Within DFT-LDA, CdSbSe3 (space group R-3, rhombohedral) is found to have a computed lowest direct band-gap energy E_dir of 0.418 eV.
ordered BaSe0.25Te0.75 (space group Pmmm, orthorhombic) (-2.4% biaxial (001) strain at constant perpendicular cell length) was studied in r²SCANh, where its computed lowest direct band-gap energy E_dir equals 2.358 eV.
Ca4RbKCs2Sb4 (space group I4mm, tetragonal) (under uniaxial strain of -0.5% in the [100] direction) was studied in r²SCANh, where its computed lowest direct band-gap energy E_dir equals 2.429 eV.
AlGa2B2Sb5 (space group R3m, rhombohedral) was studied in HSE, where its computed lowest direct band-gap energy E_dir equals 0.224 eV.
Cs3Fr3H2Br4 (space group C2/m, monoclinic) was studied in HSE, where its computed lowest direct band-gap energy E_dir equals 3.763 eV.
Zn2SrP2 (space group P-3m1, trigonal) was studied in SOGGA11-X, where its computed lowest direct band-gap energy E_dir equals 3.430 eV. In experiments on Zn2SrP2 (P-3m1), the smallest direct gap is 1.89 eV (powder, diffuse reflectance).
TiN2O6F2 (space group P-3) was studied in r²SCAN, where its computed lowest direct band-gap energy E_dir equals 3.056 eV.
KRb2TeH (space group P4/mmm, tetragonal) was studied in HSE12s, where its computed lowest direct band-gap energy E_dir equals 3.387 eV.
Within DD-RSH-CAM+SOC, Na2SiTeO6 (space group R3) is found to have a computed lowest direct band-gap energy E_dir of 7.746 eV.
Within HSE, Li2ScBS4 (space group I-4) (on the lattice of Li2AlBS4) is found to have a computed lowest direct band-gap energy E_dir of 3.690 eV.
ordered SrSe0.5Te0.5 (space group P4/mmm, tetragonal) was studied in ωB97X, where its computed lowest direct band-gap energy E_dir equals 6.988 eV.
Sc2Se2O6ClF (space group Pm, monoclinic) was studied in HSE, where its computed lowest direct band-gap energy E_dir equals 5.728 eV.